First-principles data

Fe2CoPt2Ni (P4mm), (110) surface, 7.5 Å film by DFT-HSE06 => N(E) within ~0.2 eV of E_F 0.287 states/eV per atom, maximum site-projected spin moment 3.572 μB
CaYPd6 (P-6m2), neutral Pd vacancy (site 1 of 2), 24-atom cell by rVV10 => N(E) within ~0.4 eV of E_F 0.679 states/eV per atom
Nb2AlC MAX phase, Sb substituting for Al, substitution level 1/8 by DFT-r2SCAN => N(E) within ~0.4 eV of E_F 0.372 states/eV per atom
IrInO4 (P2/c), (001) surface, 7.9 Å film by SCAN+rVV10 => N(E) within ~0.2 eV of E_F 0.535 states/eV per atom
CsRbNbI6 (F-43m) by PET-OMAD-S (machine-learned potential) => polycrystalline shear modulus in the Voigt-Reuss-Hill approximation 6.95 GPa, Young's modulus (Voigt–Reuss–Hill average) 17.77 GPa, frequency of the highest optical mode at Γ in the computed cell 183.6 cm^-1, Poisson's ratio ν_H in the Hill approximation 0.277, aggregate compressional wave velocity V_P 2.126 km s⁻¹, speed of sound (shear waves, polycrystal) 1.180 km s⁻¹
BaMgPtGe2 (I-4m2), (100) surface, 4.4 Å film by r²SCAN+SOC => E_vac − E_F 2.65 eV
Hf2SSe3, As substituting for S in a sheet, As doping level: 25% by DFT-r2SCAN (remark: doubtful) => E_vac − E_F 6.08 eV
Y6AsSe5 (No. 12), neutral As on the Se site (site 2 of 3), supercell size: 36 atoms, reference: pure elements by DFT-HSE06 (remark: doubtful: it includes the strain energy of another functional's geometry) => formation energy 0.01 eV
CsCl-type RhZn(110) slab, 18.9 Å thin film by DFT-HSE06 (remark: doubtful: the k-mesh, or the interpolation on it, may be too coarse) => N(E) within ~0.2 eV of E_F 0.388 states/eV per atom
Cd7HgSe7Te (Cm), neutral Se vacancy (site 5 of 7), 32-atom cell by DFT-HSE06 => computed largest gap near E_F 1.379 eV, computed energy gap between occupied and unoccupied states 1.379 eV
Y2CoNi3Si2Ge2 (No. 24) by DFT-r2SCAN => density 6.717 g cm⁻³, average nearest-neighbor distance 2.464 Å, lattice constant a 5.640 Å, b 5.645 Å, lattice parameter c 19.08 Å, average distance between Ge and its 4 nearest neighbours 2.354 Å
NaLiZnO2(100) slab (No. 12), 21.1 Å thin film by r²SCAN+D3(BJ) => E_vac − E_CBM 1.85 eV
Ti3Mo4RuN8 (No. 8), neutral N vacancy (site 3 of 8), supercell size: 32 atoms, reference: pure elements by DFT-r2SCAN => formation energy 2.34 eV
K2CaMgAs2 (No. 115), Si substituting for As, substitution level 1/8 by DFT (LDA) => total magnetic moment per cell 1 μB, maximum site-projected spin moment 0.190 μB
YPd5Si (No. 123), neutral Pd vacancy (11-fold site), supercell size: 28 atoms, reference: pure elements by DFT-r2SCAN => formation energy 1.93 eV
Fe2Co(001) slab (No. 69), 17.8 Å thin film by DFT-r2SCAN => N(E) within ~0.2 eV of E_F 0.508 states/eV per atom, spin polarisation of the electronic states near the Fermi level -50.27 %, maximum site-projected spin moment 2.849 μB
6H-SiC (No. 186), Mo substituting for Si (site 1 of 3), Mo doping level: 4.17% by DFT (LDA) (remark: doubtful: the moment doesn't fit the electron count, so bands are partly filled on this k-mesh) => total magnetic moment per cell 0.939 μB, maximum site-projected spin moment 0.794 μB
1T-CoSe2, two-dimensional (2D) nanosheet, thickness 1 layer by DFT-r2SCAN => N(E) within ~0.2 eV of E_F 0.684 states/eV per atom
Ti3VPdSi3 (Pm), neutral V-on-Pd antisite, 32-atom cell, from the pure elements by r²SCAN-L (remark: doubtful: it includes the strain energy of another functional's geometry) => formation energy 0.03 eV
Nb2Au, (100) film, about 8 Å thick, with Zr for the outermost Nb by DFT-r2SCAN (remark: doubtful: the average over energy may be far from the value at the Fermi level itself, and can even change the other way) => N(E) within ~0.2 eV of E_F 0.929 states/eV per atom
RuNi3Pt2 (Amm2) by DFT-r2SCAN => E_form 0.02 eV atom⁻¹
TiAl3-type VPt3 by DFT-PBEsol => volume per atom 14.4 A^3/atom; vs experimental value: volume = 14.36 Å³/atom (diffraction)
rocksalt HfC (No. 225), neutral Hf vacancy, 54 atoms per supercell by DFT-r2SCAN (remark: doubtful: the cell's symmetry or starting geometry may have kept it from a lower structure) => N(E) within ~0.4 eV of E_F 0.204 states/eV per atom
Mg2Al3GaO8 (No. 166) by DFT-r2SCAN => volume per atom 9.7 A^3/atom